First-principles data

1. InCl3 (indium(III) chloride) [R-3c]: r2SCAN+rVV10 magnetic moment 0.00 μB/atom
2. CoSbAs [P21/c]: r²SCAN magnetic moment 0.00 μB/atom
3. LiCuO2 [P21/c]: HSEsol magnetic moment 0.00 μB/atom
4. TaPO2N2 [Cmcm]: r2SCAN+rVV10 magnetic moment 0.00 μB/atom
5. (C2H3N)2(Br2) [C2/m]: vdW-DF2 magnetic moment 0.00 μB/atom
6. Ag2ReO4 [P3m1]: PBEsol magnetic moment 0.00 μB/atom
7. Sr2CuWO6 [I4/m]: r2SCAN+U magnetic moment 0.00 μB/atom
8. W2NCl8 [P-1]: r2SCAN+U+rVV10 (remark: the magnetic order is undecided) magnetic moment 0.09 μB/atom
9. HfBeGa [P63/mmc]: r²SCAN magnetic moment 0.00 μB/atom
10. CoCrGe2O6(OH)2 [P1]: r²SCAN magnetic moment 0.00 μB/atom
11. Mn2Rh4AlSi [P4/mmm]: r²SCAN magnetic moment 1.14 μB/atom
12. Cu2Cl3 [Imm2]: r2SCAN+rVV10 magnetic moment 0.20 μB/atom
13. Sr2VWO6 [I4/m]: r²SCAN magnetic moment 0.00 μB/atom
14. (C6H4O2)(Cl2) [P-1]: r2SCAN+D4 magnetic moment 0.00 μB/atom
15. Ni2MnF6 [Cmmm]: PBE magnetic moment 0.33 μB/atom
16. La2Rh7Ge3 [P-6m2]: r²SCAN magnetic moment 0.00 μB/atom
17. Sr3CdTa8O24 [Pm]: HSE06 magnetic moment 0.00 μB/atom
18. GdCrO4 [I41/a]: r2SCAN+U (remark: the magnetic order is undecided) magnetic moment 1.33 μB/atom [experiment: GdCrO4 (I41/amd): saturation moment per atom = 1.312 μB (powder, 4 K, SQUID magnetometry at 9 T)]
19. Rb2GeS3 [C2/m]: PBE magnetic moment 0.00 μB/atom
20. MgCo7 [Im-3m]: r²SCAN magnetic moment 1.60 μB/atom
21. Zr2Al [P-62m]: r²SCAN magnetic moment 0.00 μB/atom
22. Pd2Pt4Si3 [I-4m2]: PBE magnetic moment 0.00 μB/atom
23. Sr3Os2Tc2O12 [P-4]: r²SCAN magnetic moment 0.00 μB/atom
24. NpNiB4 [P4/mmm]: r²SCAN magnetic moment 0.00 μB/atom